Computed values

PET-MAD-S 1.6 (machine-learned potential) run on In2GaAlSb2As2 (space group Pmm2), superlattice with a 2 + 2 repeat finished: mean atomic volume = 28.7 Å³ per atom
PET-OMat-S+D3(BJ) (machine-learned potential) run on WSeS (space group R3m), 1 + 1 superlattice finished: mean atomic volume = 18.6 Å³ per atom
r2SCAN run on WMoP2Sb2 (space group Cm) finished: mean atomic volume = 18.2 Å³ per atom
PBE run on Zn2SeTe (space group P3m1) finished: mean atomic volume = 26.4 Å³ per atom
PET-MAD-S 1.6 (machine-learned potential) run on gallium phosphide (GaP) finished: mean atomic volume = 20.2 Å³ per atom; vs expt.: volume 20.24 Å³/atom (diffraction)
PBEsol run on HfTiMo2CN3 (space group P3m1), superlattice with a 1 + 1 repeat finished: mean atomic volume = 10.3 Å³ per atom
Tersoff (force field) run on silicon (Si) finished: mean atomic volume = 20.0 Å³ per atom; vs expt.: volume 20.02 Å³/atom (298 K, diffraction)
PET-OMAD-S (machine-learned potential) run on WReP2 (space group Pmm2) finished: mean atomic volume = 14.1 Å³ per atom
LDA run on InScGaAlO6 (space group R3), superlattice with a 2 + 2 repeat finished: mean atomic volume = 10.4 Å³ per atom
PBEsol+D3(BJ) run on antifluorite Na2Se (space group Fm-3m) finished: mean atomic volume = 24.5 Å³ per atom; vs expt.: volume 26.31 Å³/atom (diffraction)
rVV10 run on TiGaAl2As4 (space group P-4m2) finished: mean atomic volume = 24.3 Å³ per atom
PBE+D3(BJ) run on VGeSe4 (space group P-3m1), superlattice with a 2 + 2 repeat finished: mean atomic volume = 20.6 Å³ per atom
LDA run on InGaB2P2Sb2 (space group P3m1), superlattice with a 3 + 3 repeat finished: mean atomic volume = 19.8 Å³ per atom
TPSS run on YBiO2Cl2 (space group P4mm), 1 + 1 superlattice finished: mean atomic volume = 17.8 Å³ per atom
PET-OMat-S (machine-learned potential) run on Na6BiP (space group P-6m2), superlattice with a 3 + 3 repeat finished: mean atomic volume = 27.9 Å³ per atom
PBE run on TiCrCo2Sb2 (space group R3m) (remark: doubtful) finished: mean atomic volume = 17.1 Å³ per atom